[DFT-r2SCAN] hexagonal WGe2 in P6_222: heat of formation = 0.22 eV/atom
[r²SCAN+rVV10] tetragonal ZnBe4Te5(312) slab in I-4: surface energy per unit area = 0.55 J m-2
[r²SCAN+rVV10] tetragonal CaPt2Zn2 in I4/mmm: B_0 = 114 GPa
[revTPSS] hexagonal Sr4Pd5Zn3 in P-6m2: heat of formation = -0.40 eV/atom
[r²SCAN+rVV10] hexagonal ScAuSi(10-12) slab in P-6m2: surface energy per unit area = 1.65 J m-2
[DFT-r2SCAN] monoclinic Cu2HgGeTe2S2 in C2: heat of formation = -0.24 eV/atom
[r²SCAN+rVV10] ZrMoO4 in P2/c: net spin moment = 0.33 Bohr magnetons per atom
[r²SCAN+rVV10] monoclinic SrSb2S4 in P2_1/c: shear modulus G = 19 GPa, elastic modulus (E) = 48 GPa
[r²SCAN+rVV10] tetragonal Bi2O2Te in I4/mmm: calculated density = 9.58 g cm⁻³, decomposition energy ΔE_d (compound minus competing phases) = -32 meV per atom, atomisation energy per atom = 3.68 eV/atom
[DFT-HSE06] monoclinic Ag16Sn7OsSe16S8 in Pm: computed E_g = 0.50 eV
[r²SCAN+rVV10] Sc5Si2Te in I4/mcm: largest atomic magnetic moment = 0.45 μ_B, J_s = 0.22 T, absolute value of the spin polarization at E_F = 42 %, energy gain of the FM state over the most stable alternative spin configuration = 28 meV per magnetic atom
[r²SCAN+rVV10] rhombohedral Mg3Pd3Zn2 in R3m: ⟨γ⟩_Wulff = 1.352 J m-2, flatness of the minimum-surface-energy crystal shape = 1.02, elongation of the equilibrium crystal habit = 1, equilibrium crystal shape (ECS) sphericity Ψ = 0.96, formation energy E_f of 5 nm NPs = -0.367 eV/atom
[DFT-r2SCAN] hexagonal Ti7Al3C9(0001) slab in P6_3/mmc: surface energy per unit area = 1.53 J m-2
[r²SCAN+rVV10] 1T-ZrSe2(0001) slab in P-3m1: electron affinity at the semilocal level = 5.29 eV, ionization potential (semilocal DFT) = 5.98 eV [experiment: ZrSe2 (P-3m1): electron affinity = 5.02 eV ((001) face, photoemission threshold minus known band gap), ionisation energy = 6.12 eV (single crystal, (001) face, photoemission)]
[r²SCAN+rVV10] La3Nd2Sn4 in P21/c, (100) surface: surface energy per unit area = 0.96 J m-2
[DFT-HSE06] trigonal Rb2PtC2 in P-3m1: computed direct gap E_g^dir = 1.81 eV, computed SOC-corrected band gap = 1.51 eV
[DFT-r2SCAN] cubic Sc16PtCu32Ga15 in Im-3m: calculated density = 7.19 g cm⁻³, decomposition energy ΔE_d (compound minus competing phases) = 30 meV per atom, atomisation energy per atom = 4.12 eV/atom, N(E_F) = 0.36 per eV per atom
[DFT-r2SCAN] MoSi2-type Ti2Zn(110) slab: surface energy per unit area = 2.09 J m-2
[DFT-r2SCAN] trigonal Nb2Mo2AlC3 in P3m1, non-spin-polarized: calculated density = 7.35 g cm⁻³, atomisation energy per atom = 6.72 eV/atom, N(E_F) = 0.445 per eV per atom
[DFT-r2SCAN] Sc3CO2 in C2/m, (131) surface: adsorption energy of intact N2 (r²SCAN) = -0.44 eV
[DFT-r2SCAN] rhombohedral CePd5As(10-14) slab in R-3: surface energy per unit area = 1.38 J m-2
[DFT-r2SCAN] Na2TiGeO5 in P4/nmm: STH level depth = 1.64 eV, self-trapping energy E_ST of a hole = 0.516 eV
[DFT-r2SCAN] Pd15PtBi4 in P4/mmm, (113) surface: work function = 4.56 eV
[DFT-r2SCAN] NiSn2 in Pnnm: heat of formation = -0.07 eV/atom